Calculated properties

r2SCAN-L run on MnFeSe2 (P-4m2) finished: net spin moment = 0.9 μB per atom
OFR2 run on Ti3Au (I4/mmm), in the Ti3Cu lattice finished: average DOS within approximately ±0.2 eV of the Fermi level = 1.271 states/eV per atom
SG4 run on zinc-blende AlAs finished: average volume per atom = 23 A^3/atom [expt.: volume = 22.67 Å³/atom (diffraction)]
HSE06 hybrid DFT run on Mo5IrAl2 (P-4m2) (remark: doubtful: it includes the strain energy of another functional's geometry) finished: formation energy = -0.2 eV per atom
DFT (PBEsol) run on Ca3Zn3S4Te2 (P3m1) finished: formation energy = -1.0 eV per atom
DFT (PBEsol) run on Be3Hg2ZnS6 (P3m1), -3.6% biaxial strain in the (0001) plane finished: average volume per atom = 17 A^3/atom
TASK run on Mg3BeP2O (P4/mmm) finished: hole conductivity effective mass (directional harmonic mean) = 0.502 m_e
DFT (PBEsol) run on Ir2Co4AlGa5 (I4/mmm) finished: net spin moment = 0.1 μB per atom
HSE06 hybrid DFT run on Pd5In (R32) finished: minimum optical phonon frequency ω_min at the Γ point (imaginary modes negative) = 74.98 cm-1
r2SCAN-L run on BeHg2Cd2S5 (Imm2) finished: hole conductivity effective mass (directional harmonic mean) = 0.291 m_e
DFT (PBEsol) run on CaIn4Sb2 (R-3m) finished: average volume per atom = 27 A^3/atom
DFT-LDA run on KAgF2 (R-3m) finished: average volume per atom = 18 A^3/atom
BLYP run on NbTa3 (Immm), pressurized to 8 GPa finished: average DOS within approximately ±0.2 eV of the Fermi level = 1.402 states/eV per atom, average vF = 4.512 10⁵ m/s
DFT (PBEsol) run on RhNiCuSi (F-43m) finished: formation energy = -0.5 eV per atom
DFT-LDA run on GaAl2BSb4 (Pm) finished: electron effective mass = 0.21 m_e
r2SCAN+SOC run on NiAs-type CrTe finished: net spin moment = 2.0 μB per atom [expt.: saturation moment per atom = 1.2 μB (extrapolated to 0 K)]
HISS run on VGeO4 (I-4) (remark: without LO-TO splitting) finished: ω_max(Γ) = 1023 cm-1
r2SCAN+D3(BJ) run on Nb4C2SeSTe2 (Cm) finished: formation energy = -0.8 eV per atom
MACE-MPA-0 (machine-learned potential) run on Zr4AgCu (P4/mmm) finished: stiffness matrix element C44 = 60.59 GPa, νH = 0.337, polycrystalline longitudinal sound velocity = 4.634 km s⁻¹, shear sound speed (polycrystalline) = 2.300 km s⁻¹, elastic-constant Debye temperature TD = 280.6 K
DFT (PBEsol) run on Cu2ScAlCl8 (C2) (remark: doubtful: it relaxed to a cell whose proportions differ from the given one's by over 8%) finished: polycrystalline longitudinal sound velocity = 2.348 km s⁻¹, shear sound speed (polycrystalline) = 1.437 km s⁻¹, elastic-constant Debye temperature TD = 161.0 K
DFT (PBEsol) run on Li10N3Br (P-6m2), under biaxial strain of +1% in the (0001) plane (remark: without LO-TO splitting) finished: ω_max(Γ) = 712 cm-1
DFT (PBEsol) run on Hg2PCl2 (C2/m) finished: computed minimum direct band gap = 2.080 eV
r2SCAN meta-GGA run on Ta2W (P4/nmm) (remark: without LO-TO splitting) finished: ω_max(Γ) = 196 cm-1
r2SCAN meta-GGA run on Na6S2Se (I4/mmm) (remark: without LO-TO splitting) finished: ω_max(Γ) = 265 cm-1
mBJ run on Ba2HfSe4 (I4/mmm), +1.5% biaxial strain in the (001) plane, other dimensions held finished: computed minimum direct band gap = 1.307 eV
PBEsol+D3(BJ) run on CuAuZnGeSe4 (I-4), in the CuAuZnGeS4 lattice (remark: doubtful: the gap is so narrow that the bands may be crossed or inverted) finished: computed minimum direct band gap = 0.117 eV
SOGGA run on Co3Ga (I4/mmm) finished: net spin moment = 1.0 μB per atom
DFT (PBEsol) run on RbMgSbI6 (P312), pressurized to 2 GPa (remark: without LO-TO splitting) finished: ω_max(Γ) = 238 cm-1
DFT (PBEsol) run on YAgO2 (P63/mmc) (remark: without LO-TO splitting) finished: ω_max(Γ) = 653 cm-1
DFT-LDA run on PdIn2 (I4/mcm), -1.6% biaxial strain in the (100) plane finished: average DOS within approximately ±0.2 eV of the Fermi level = 0.390 states/eV per atom
MACE-MPA-0 (machine-learned potential) run on MnFe2Pt (I4/mmm) (remark: not the ground state; doubtful: it relaxed to a cell whose proportions differ from the given one's by over 8%) finished: G_Hill = 76.01 GPa, E_VRH = 194.7 GPa, stiffness matrix element C11 = 296.6 GPa, stiffness matrix element C12 = 140.5 GPa, stiffness matrix element C13 = 126.5 GPa, stiffness matrix element C33 = 128.3 GPa
DFT (PBEsol) run on CaScP (P4/nmm) finished: stiffness matrix element C33 = 111.0 GPa, stiffness matrix element C44 = 45.04 GPa, isotropically averaged Drude plasma energy = 2.289 eV, Drude ħω_p (ab-plane component) = 2.366 eV, ħω_p,c = 2.129 eV, ρ0λ averaged over transport directions = 20.93 10⁻¹⁶ Ω m²